GGA-PBE run on Fe₂CrHf (P4/mmm, #123), Zr(Hf) defect, Zr doping level: 12.5% finished: mean density of states in a window of roughly ±0.4 eV centred on EF = 1.198 states/eV per atom
r²SCAN run on GaB₅P₃As₃ (P3m1, #156), Ge(B) defect (site 3 of 5), 1/15 substitution finished: mean density of states in a window of roughly ±0.4 eV centred on EF = 0.118 states/eV per atom
MACE-MPA-0 (machine-learned potential) run on CdLi (R3̄m, #166) finished: ΔEf = -0.17 eV atom⁻¹
LDA run on GaIn₂P₂As (P3m1, #156), Te(P) defect (next to 3 Ga and 1 In), Te doping level: 25% finished: calculated HOMO-LUMO gap = 0.000 eV
GGA-PBEsol run on OsRuAs4 (P2/m), (110) surface, 10.6 Å film finished: calculated energy gap = 0.00 eV
r²SCAN run on AgCu (R-3m), (11-20) surface, 6.9 Å film finished: surface formation energy = 1.18 J/m²
GGA-PBE run on Ni2Au (C2/m), (100) surface, 19.6 Å film finished: magnetization M = 0.39 Bohr magnetons per atom
GGA-PBEsol run on (112̄0) Pb₂SSe surface (P3m1, #156), slab thickness = 5.0 Å finished: calculated direct gap Eg,dir = 1.764 eV; vs observed: bulk PbS0.5Se0.5 (alloy, Fm-3m): band gap = 0.33 eV (300 K)
HSE06 run on rhombohedral graphite (C), freestanding sheet, N = 2 layers (remark: doubtful) finished: E_vac − EF = 4.33 eV; vs observed: C (graphene): work function = 4.5 eV (monolayer, pristine, undoped)
r²SCAN run on (101̄0) HfN surface (P6₃/mmc, #194), slab thickness = 5.4 Å finished: mean density of states in a window of roughly ±0.2 eV centred on EF = 0.227 states/eV per atom
rev-vdW-DF2 run on monoclinic WP₂ finished: atomic volume = 14.9 Å3/atom; vs observed: volume = 14.60 Å³/atom (diffraction)
GGA-PBEsol run on (110) TiGeSi surface (F222, #22), slab thickness = 4.3 Å (remark: doubtful) finished: E_vac − EF = 3.97 eV
r²SCAN run on Si₃C (P4̄m2, #115), P(C) defect, 1/8 substitution finished: substitution energy = -1.03 eV
LDA run on PbSn₂Si₃Ge₆ (Cm, #8) finished: atomic volume = 23.9 Å3/atom
HSE06 run on wurtzite MgTe (P63mc), (11-20) surface, 20.5 Å film finished: CBM depth below vacuum = 3.05 eV
HSE06@PBE run on (112̄0) ZnMgO₂ surface (P3m1, #156), slab thickness = 6.6 Å finished: calculated direct gap Eg,dir = 3.921 eV; vs observed: ZnMgO2 (alloy, P63mc): band gap = 4.5 eV (film)
GGA-PBE run on LiCs₂SbBr₆ (Amm2, #38) finished: ΔEf = -1.36 eV atom⁻¹
r²SCAN run on In (Im-3m), (001) surface, 5.6 Å film finished: surface formation energy = 0.45 J/m²; vs observed: In (I4/mmm): mean surface energy = 0.63 J/m² (generally measured just below the melting point)
r²SCAN run on (101̄0) wurtzite CdO surface, slab thickness = 12.6 Å finished: CBM depth below vacuum = 5.18 eV
GGA-PBE run on CaV2O6 (C2/m), (010) surface, 3.7 Å film finished: VBM depth below vacuum = 7.22 eV
MACE-MPA-0 (machine-learned potential) run on (110) fcc Li surface, slab thickness = 7.6 Å finished: surface formation energy = 0.49 J/m²
GGA-PBEsol run on Sn (Ia-3) finished: mean density of states in a window of roughly ±0.2 eV centred on EF = 0.295 states/eV per atom
PBE+D3(BJ) run on ZrHf₂Se₆ (P3̄m1, #164), V(Zr)× defect, cell size N_atoms = 36 (remark: doubtful: the moment doesn't fit the electron count, so bands are partly filled on this k-mesh) finished: net spin magnetisation per cell = 0.667 Bohr magnetons, max. atomic spin moment ms = 0.081 Bohr magnetons
GGA-PBEsol run on (110) Al₂NiRu surface (P4/mmm, #123), slab thickness = 6.3 Å finished: surface formation energy = 2.19 J/m²
LDA run on (010) InScS₃ surface (Cm, #8), slab thickness = 3.8 Å finished: VBM depth below vacuum = 6.58 eV
GGA-PBE run on Pb₃EuTe₄ (Pm3̄m, #221) finished: ΔEf = -0.73 eV atom⁻¹
EAM (force field) run on bcc Fe (Im-3m) finished: atomic volume = 11.8 Å3/atom; vs observed: volume = 11.78 Å³/atom (298 K, diffraction)
EAM (force field) run on NiTi2 (Fm-3m), (111) surface, 10.0 Å film finished: surface formation energy = 1.25 J/m²
MACE-MPA-0 (machine-learned potential) run on MoW₂N₃ (P6̄m2, #187), V(W)× defect, biaxially strained by +2% in the (0001) plane, supercell of 24 atoms, pure-element chemical potentials finished: defect formation enthalpy ΔHf = -0.35 eV
PBE+D3(BJ) run on α-Si3N4 (P31c), Ge substituting for N (site 2 of 4), 1 in 16 (remark: doubtful) finished: net spin magnetisation per cell = 0.500 Bohr magnetons, max. atomic spin moment ms = 0.086 Bohr magnetons
GGA-PBE run on hexagonal MoP finished: ΔEf = -0.68 eV atom⁻¹
r²SCAN run on YGaO3 (R3c) finished: electron band mass = 0.45 m_e